Compound & Space group & Theory & Average volume per atom [Å^3/atom] & expt. \\
\hline
BaCaTi2O6 & R3m & r2SCAN meta-GGA & 12 & - \\
β-PdBi$_{2}$ & - & r²SCAN+rVV10 & 25 & volume = 24.46 Å³/atom (diffraction) \\
zinc dichromate & C2/c & r²SCAN+U & 14 & - \\
CsPaO$_{3}$ & P6$_{3}$/mmc & r²SCAN+rVV10 & 20 & - \\
Gd$_{2}$Ni$_{2}$In & Cmmm & r2SCAN meta-GGA & 21 & - \\
sodium thioarsenate & R3c & r2SCAN meta-GGA & 22 & - \\
IrZnSn & F$\bar{4}$3m & r2SCAN meta-GGA & 19 & - \\
ThGeS & I4/mmm & r²SCAN+rVV10 & 22 & volume = 22.18 Å³/atom (diffraction) \\
TiOs$_{2}$Ga$_{2}$ & I4/mmm & r2SCAN meta-GGA & 14 & - \\
Ag3SBr & R32 & r2SCAN meta-GGA & 23 & - \\
Ir$_{2}$TiSn & Fm$\bar{3}$m & r2SCAN meta-GGA & 16 & - \\
Zn2GaSe3Br & P1 & DFT-LDA & 23 & - \\
Pd$_{2}$CuAg$_{4}$Au$_{2}$ & C2/m & r²SCAN+rVV10 & 16 & - \\
TlNbF$_{6}$ & R$\bar{3}$ & r2SCAN meta-GGA & 16 & - \\
Ir2Pt3Ga & C2/m & r2SCAN meta-GGA & 15 & - \\
ZnThN2 & P3m1 & r2SCAN meta-GGA & 16 & - \\